First-principles data

We ran PBEsol on monoclinic Sr₃Au₂SnPb₃ (space group Cm) and found that its mean atomic volume is 29.3 Å3/atom.
When orthorhombic BaNiF₄ (space group Cmc2₁) is calculated with r2SCAN, the mean atomic volume is 14.5 Å3/atom. As measured, it has a volume of 14.59 Å³/atom (296 K, diffraction).
We ran r2SCAN on orthorhombic RuPd₂Ni₃GeSi₂ (space group Amm2) and found that its mean atomic volume is 12.6 Å3/atom.
When HfVZrCrN4 (space group Pmm2) is calculated with HSE06, the mean atomic volume is 10.6 Å3/atom.